- IrNiGeSi (Pm, #6): DFT (PBEsol) volume 13.7 Å³ per atom
- tetragonal ZrO₂: HSE06 hybrid DFT calculated band gap 5.71 eV [expt.: band gap = 5.8 eV (tetragonal)]
- LiNbO₃ (Cmcm, #63): DFT (PBEsol) (remark: doubtful: it includes the strain energy of another functional's geometry) energy relative to the R3c structure 140.1 meV/atom
- Ta (Im-3m): DFT (PBE) volume 18.3 Å³ per atom [expt.: volume = 18.06 Å³/atom (diffraction)]